Calculated properties

We ran LDA on monoclinic Ru₂CuAl (P2/m, #10) and found that its cell volume per atom is 12.8 A^3/atom.
We ran rev-vdW-DF2 on W2CrSe4Te2 (P3m1) (at 8 GPa) and found that its cell volume per atom is 19.7 A^3/atom.
We ran mBEEF on trigonal MoPd₃Si₅ (P3m1, #156) and found that its cell volume per atom is 15.8 A^3/atom.
We ran GGA-PBEsol on tetragonal Sr₄MgO₅ (I4/m, #87) and found that its cell volume per atom is 15.5 A^3/atom.
When hexagonal Ba₂PdNiSb₂ (P6̄m2, #187) is calculated with MACE-MPA-0 (machine-learned potential), the cell volume per atom is 29.3 A^3/atom.
When rhombohedral Pt₃Te₂ (R32, #155) (-0.75% biaxial strain in the (11-20) plane) is calculated with GGA-PBEsol, the cell volume per atom is 20.6 A^3/atom.
When monoclinic ordered In₀.₆Al₀.₄P₀.₂Sb₀.₈ (C2, #5) (+3% biaxial strain in the (001) plane) is calculated with HSE, the cell volume per atom is 31.5 A^3/atom.
When triclinic C₁₀H₄N₂S₂ (P1̄, #2) (+0.5% biaxial strain in the (010) plane) is calculated with HSE06+D3, the cell volume per atom is 13.0 A^3/atom. As measured, unstrained C10H4N2S2 (P-1) has a volume of 12.78 Å³/atom (173 K, diffraction).
We ran PET-MAD-S 1.6 (machine-learned potential) on tetragonal ordered SrMg₀.₅Hg₀.₅As₂ (I4̄m2, #119) and found that its cell volume per atom is 24.7 A^3/atom.
We ran r²SCAN on tetragonal NiAgBi₄ (P4/mmm, #123) and found that its cell volume per atom is 26.7 A^3/atom.
We ran HSE on Ga3AlBSb5 (R3m) and found that its cell volume per atom is 26.8 A^3/atom.
When hexagonal TiMoMgC (P6₃mc, #186) is calculated with r²SCAN, the cell volume per atom is 14.7 A^3/atom.
We ran GGA-PBEsol on orthorhombic HfZr₅GaSb₂ (Amm2, #38) (-1% biaxial strain in the (001) plane) and found that its cell volume per atom is 20.9 A^3/atom.
When trigonal Al₆N₂P₃As (P3m1, #156) (at 4 GPa) is calculated with r²SCAN, the cell volume per atom is 16.6 A^3/atom.
We ran r²SCAN on trigonal Mn₂Al₂Si (P3̄m1, #164) and found that its cell volume per atom is 14.5 A^3/atom.
We ran PET-OMat-S (machine-learned potential) on orthorhombic NiZn₂Cu₅ (Pmmm, #47) and found that its cell volume per atom is 12.2 A^3/atom.
We ran HSE12s on Sc2ZrIn (P4/mmm) and found that its cell volume per atom is 23.4 A^3/atom.
When orthorhombic CdSr₂RhO₅ (Immm, #71) is calculated with MACE-MPA-0 (machine-learned potential), the cell volume per atom is 14.8 A^3/atom.
When Rh2Mg2Sn (P-3m1) is calculated with GGA-PBEsol, the cell volume per atom is 18.2 A^3/atom.
We ran r²SCAN on TaPtCu2 (Pmmn) and found that its cell volume per atom is 14.1 A^3/atom.
When monoclinic V₄Pd₅Pt₃ (C2, #5) is calculated with r²SCAN, the cell volume per atom is 14.3 A^3/atom.
When monoclinic TiNiAl₆ (C2, #5) (-2.4% uniaxial strain along [100]) is calculated with r²SCAN, the cell volume per atom is 14.6 A^3/atom.
When GeMg3O4 (R-3m) is calculated with GGA-PBEsol, the cell volume per atom is 10.3 A^3/atom.
We ran GGA-PBEsol on cubic ordered HgS₀.₂₅Te₀.₇₅ (P4̄3m, #215) (+0.75% biaxial strain in the (001) plane) and found that its cell volume per atom is 32.3 A^3/atom.
When Sc5Co4Si (P4/mmm) is calculated with r²SCAN, the cell volume per atom is 16.0 A^3/atom.
When FeCo4Cu3 (Pmmm) (+2% biaxial strain in the (100) plane) is calculated with GGA-PBEsol, the cell volume per atom is 11.0 A^3/atom.
We ran GGA-PBEsol on tetragonal PuPd₂Si₂ (I4/mmm, #139) and found that its cell volume per atom is 16.6 A^3/atom.
We ran r²SCAN on NdGaO3 (Pm-3m) and found that its cell volume per atom is 11.3 A^3/atom. Experiment gives NdGaO3 (Pnma) a volume of 11.44 Å³/atom (diffraction).
When tetragonal CoAl₂ (I4/mmm, #139) is calculated with r²SCAN, the cell volume per atom is 12.5 A^3/atom.
When delafossite YCuO₂ (R3̄m, #166) is calculated with GGA-PBEsol, the cell volume per atom is 15.1 A^3/atom.
When hexagonal Hf₄Al₃ (P6/mmm, #191) is calculated with r²SCAN, the cell volume per atom is 19.0 A^3/atom.
We ran GGA-PBEsol on tetragonal SrCo₆As₂ (P4/mmm, #123) and found that its cell volume per atom is 14.2 A^3/atom.